First-principles data

Calculations on an isolated sheet of monoclinic BiVP$_2$Br$_2$ (space group Pm, No. 6) (2-layer) with PBE+D3(BJ) yield a largest spin moment on one atom of 0.410 μB. Calculations on a sheet of SnGeCr4Si2Se12 with DFT-LDA yield a largest spin moment on one atom of 3.392 μB. Calculations on double perovskite Ba2NiMoO6 (space group Fm-3m) with PBEsol+U yield a largest spin moment on one atom of 1.764 μB. Experiment gives it an ordered moment of 2.04 μB (for Ni, by neutron diffraction, on a powder). With PW91, we obtain for monoclinic cuprous chromite (CuCrO$_2$) (space group C2/m, No. 12) a largest spin moment on one atom of 2.589 μB. Measurements on CuCrO2 (R-3m) find an ordered moment of 2.8 μB (single crystal, for Cr, 5 K, neutron diffraction). Calculations on a neutral missing molybdenum atom (VMo) in hexagonal SnMoS$_4$ (tin molybdenum sulfide) (space group P-6m2, No. 187) (24 atoms per supercell) with DFT-LDA yield a largest spin moment on one atom of 0.000 μB. With r2SCAN meta-GGA, we obtain for a nitrogen-for-oxygen substitution (NO) in tetragonal LaOH (space group P4/nmm, No. 129) (1 of 8 replaced) a largest spin moment on one atom of 0.520 μB. With DFT-LDA, we obtain for Mn3Se2Te (space group P-3m1) a largest spin moment on one atom of 4.435 μB. With PBE+U, we obtain for an isolated sheet of SnGeCr$_2$Te$_6$ a largest spin moment on one atom of 3.424 μB. Calculations on orthorhombic VSnO$_4$ (vanadium tin oxide) (space group Cmmm, No. 65) with r²SCAN+rVV10 yield a largest spin moment on one atom of 1.019 μB. With DFT-LDA, we obtain for MnS (space group R-3m) a largest spin moment on one atom of 3.847 μB. Measurements on MnS (α, Fm-3m) find an ordered moment of 5 μB (for Mn, low temperature, neutron diffraction). With DFT (PBE), we obtain for orthorhombic Hf$_2$TaNbTi$_4$O$_{16}$ (space group Imm2, No. 44) a largest spin moment on one atom of 0.505 μB. Calculations on tetragonal MgNi$_2$O$_4$ (magnesium nickel oxide) (space group I4$_1$/a, No. 88) with rSCAN yield a largest spin moment on one atom of 0.850 μB. Calculations on a cadmium-for-bismuth substitution (CdBi) (6-fold site) in rhombohedral LaBi$_2$FeO$_6$ (lanthanum bismuth iron oxide) (space group R3, No. 146) (1 of 6 replaced) with DFT (PBE) yield a largest spin moment on one atom of 4.003 μB. Calculations on orthorhombic MnCrAl$_2$O$_4$Cl$_4$ (space group Fmm2, No. 42) with DFT-LDA yield a largest spin moment on one atom of 4.016 μB. With DFT-LDA, we obtain for neutral interstitial chlorine (Cl$_{i}$) in β-titanium trichloride (24 atoms per supercell) a largest spin moment on one atom of 0.000 μB. Calculations on cubic Ba$_2$TiMnO$_6$ (barium titanium manganese oxide) (space group Fm-3m, No. 225) with PBEsol+U (remark: not the ground state) yield a largest spin moment on one atom of 2.644 μB. Calculations on hexagonal GdH$_3$O$_3$(0001) (space group P6$_3$/m, No. 176) (3.6 Å thick film) with DFT (PBE) yield a largest spin moment on one atom of 6.777 μB. With PBE+U, we obtain for tetragonal K$_2$NiO$_2$ (potassium nickel oxide) (space group I4/mmm, No. 139) (-1% biaxial strain in the (001) plane) a largest spin moment on one atom of 1.397 μB. With DFT (PBE), we obtain for rhombohedral nickel gallate (NiGa$_2$O$_4$) (space group R3m, No. 160) a largest spin moment on one atom of 1.481 μB. With r2SCAN meta-GGA, we obtain for O3-potassium chromium disulfide(11-20) (3.6 Å thick film) a largest spin moment on one atom of 3.088 μB. Calculations on a (11-20)-oriented surface of rhombohedral CdMnTe$_2$ (cadmium manganese telluride) (space group R3m, No. 160) (4.6 Å thick film) with DFT (PBE) (remark: not the ground state) yield a largest spin moment on one atom of 4.303 μB. Calculations on GeCr2SiSe6 (space group R3) with rVV10 yield a largest spin moment on one atom of 2.841 μB. Calculations on a sheet of VBr3 with WC yield a largest spin moment on one atom of 1.876 μB. With LAK, we obtain for MgCdCr4Se8 (space group F-43m) a largest spin moment on one atom of 3.191 μB and an energy of mixing from CdCr2Se4 and MgCr2Se4 in the Fd-3m structure of 1.389 meV/atom.